compound & space group & system & theory & remark & result & expt. \\
\hline
hexagonal SnSSe & #187 & - & r2SCAN+rVV10 & - & calculated band gap E$_g$ 0.00 eV & SnSSe (alloy, P-3m1): band gap = 1.59 eV (nanostructure, diffuse reflectance) \\
FeSe (iron selenide) & - & two-dimensional crystal, +2% uniaxial strain along a shortest lattice vector, other dimensions held & DFT-PBE & doubtful & electron work function 4.41 eV & - \\
tetragonal BaSrTi$_2$O$_6$ (BST50) & #123 & +1.5% uniaxial strain along [001], other dimensions held & DFT-PBE & - & electron effective mass m* 0.61 m₀ & - \\
Hf2TaNbC4 & Cmmm & - & DFT-PBEsol & doubtful: it includes the strain energy of another functional's geometry & E − E(P2/m ordering) 20.29 meV/atom & - \\
rhombohedral Fe$_4$Ni intermetallic & #166 & - & MEAM (force field) & - & single-crystal elastic constant C44 41.78 GPa; Poisson's ratio (Hill) 0.365; longitudinal sound velocity v$_l$ (polycrystalline) 5.515 km s⁻¹; v$_t$ (polycrystal) 2.540 km s⁻¹; elastic-constant Debye temperature T$_D$ 375.8 K & - \\
cubic perovskite strontium hafnate & - & - & DFT (LDA) & - & volume per atom 13.4 Å³ per atom & - \\
Sn3GeSi2N8 & Imm2 & +3.38% shear strain between [001] and [010] & DFT-PBEsol & - & electron effective mass m* 0.18 m₀ & - \\
orthorhombic FeCoPdRh intermetallic & #47 & on the lattice of FeCoPdNi & DFT (LDA) & - & total magnetic moment per atom 1.11 μ_B/atom & - \\
ZB indium phosphide & - & +1% uniaxial strain along [111] & DFT-HSE06 & - & calculated smallest valence-to-conduction band gap at the same k-point 1.220 eV & unstrained InP (zinc-blende, F-43m): band gap = 1.29 eV \\
NaCuCl2 & P4/mmm & - & DFT (LDA) & - & formation energy -1.23 eV/atom & - \\
Ca₂MoO₆Ti & Fm3̄m, cubic & - & DFT-PBE & - & formation energy -2.68 eV/atom & - \\
NdCo2Pb2 & P4/nmm & - & DFT-PBE & - & volume per atom 21.5 Å³ per atom & - \\
Cu2ZnSnO4 & P-3m1 & +2.25% biaxial strain in the (0001) plane, other dimensions held & DFT-PBEsol & - & near-E$_F$ spin polarization -45.34 %; maximum local spin moment 0.174 μ_B; elastic strain energy 7.652 meV/atom; average in-plane stress (tensile positive) 4.239 GPa & - \\
trigonal ZrTiS$_3$Se & #156 & +5.4% shear strain between [1-100] and [0001] & r2SCAN+D3(BJ) & - & mean distance to the closest neighbouring atom 2.507 Å; distance from zirconium to the closest atom in its first coordination shell 2.540 Å; maximum first-shell Zr–neighbour separation r$_{max}$ 2.545 Å & - \\
MgZn4O5 & C2/m & +1.5% uniaxial strain along [001] & r2SCAN+D4 & doubtful & m$_h$* (harmonic average over directions) 0.895 m₀ & - \\
tetragonal BaYCu$_2$O$_5$ (barium yttrium copper oxide) & #123 & -2.25% biaxial strain in the (001) plane & DFT-r2SCAN & - & volume per atom 12.1 Å³ per atom & - \\
Zr2SSe3 & - & sheet & DFT (LDA) & - & electron effective mass m* 0.31 m₀ & - \\
CdMnTe2 & Cmmm & +1% biaxial strain in the (100) plane & DFT-PBE & - & maximum first-shell Mn–neighbour separation r$_{max}$ 3.023 Å; ε$_{zz}$ (z normal to the (100) plane) -0.750 % & - \\
cesium silver bismuth bromide double perovskite & - & - & DFT-PBEsol & - & volume per atom 35.0 Å³ per atom & - \\
willemite-II silicon nitride & #220 & - & PBE+D3(BJ) & - & calculated band gap E$_g$ 4.04 eV & Si3N4 (amorphous): band gap = 5.0 eV (298 K) \\
rhombohedral InGa$_3$P$_4$ (indium gallium phosphide) & #160 & -3% biaxial strain in the (0001) plane & MS2 & - & electron effective mass m* 0.37 m₀ & - \\
orthorhombic Ga$_4$As$_3$Bi & #25 & - & DFT-PBEsol & doubtful & electronic DOS in a window of about ±0.2 eV centered on the Fermi energy 0.021 states/eV per atom & - \\
CsCl-type cesium iodide & - & - & DFT-PBE & - & volume per atom 50.9 Å³ per atom & volume = 47.62 Å³/atom (diffraction) \\
fluorite-type strontium chloride & - & - & DFT-PBE & - & volume per atom 29.1 Å³ per atom & volume = 28.30 Å³/atom (diffraction) \\